Simulation summary

Formula	Symmetry	System	Theory	Result	measured
tetragonal Li₂HfPt₂Ag	P4/mmm	-	DFT (r2SCAN)	phonon-limited resistivity at 300 K along the most conductive direction (r2SCAN) 8.06 μΩ-cm; ratio of the largest to the smallest principal resistivity calculated with r2SCAN 1.36; phonon-limited resistivity at 77 K from the Ziman formula (r2SCAN) 1.84 μΩ-cm; r2SCAN phonon-limited TCR at 300 K 0.351 % per K; Drude relaxation time at 300 K (r2SCAN) 17.4 fs; plasma energy ħω_p (r2SCAN) 5.63 eV	-
rhombohedral hafnium oxide (HfO₂)	R3̄	-	HSE06+D3	average volume per atom 12.2 Å³ per atom	HfO2 (P21/c): volume 11.53 Å³/atom (diffraction)
TlCuCd2Sb2Se2S4	Pmn21	-	DFT (r2SCAN)	magnetization M 0.00 μ_B/atom	-
L10 PtHg	-	-	DFT (PBEsol)	formation energy from the elements -0.03 eV per atom	-
orthorhombic NiGaAl₂	Pnma	-	DFT (r2SCAN)	mass density 5.24 g/cm³; decomposition energy (negative if stable) 49 meV per atom; atomisation energy per atom 4.03 eV per atom; DOS at E_F 0.25 per eV per atom	-
triclinic Li₂Cd₃GeTe₃SeS₂(010) surface	P1	-	r²SCAN+rVV10	surface energy σ 0.37 J/m^2	-
trigonal Mg₃Zn₃Mn₂Mo₇ON₁₄	P3m1	-	DFT (r2SCAN)	phonon mean free path at which the normalized cumulative κ_L reaches 0.5 (BTE with r2SCAN, T = 300 K) 18.9 nm; fractional four-phonon contribution to the inverse lifetime of heat-carrying phonons at 300 K from Boltzmann transport theory at the r2SCAN level 11.5 %; lattice thermal conductivity enhancement on isotopic purification at 300 K (r2SCAN) 18.7 %	-
tetragonal MgAu₂O₄	I4₁	-	r²SCAN with the gap of HSE06, with independent particles	film k at 193 nm 1.39; optical constant n of the film at a wavelength of 193 nm 2.04	-
orthorhombic digallium pentatelluride (Ga₂Te₅)	Cmc2₁	-	r²SCAN+rVV10	LTC in the direction of easiest heat flow at 300 K from the phonon Boltzmann equation at the r2SCAN level 5.87 W/(m K)	-
ThPt2B2C	I4/mmm	-	DFT (r2SCAN)	magnetization M 0.00 μ_B/atom	-
2H-silicon carbide	-	carriers: electrons	full matrix elements in PBEsol, on HSE06's bands	μ_e from full e–ph matrix elements 1700 cm²/Vs	-
orthorhombic Tl₂Mg₃Te₄	Ibam	-	r²SCAN+rVV10	average volume per atom 33.3 Å³ per atom	-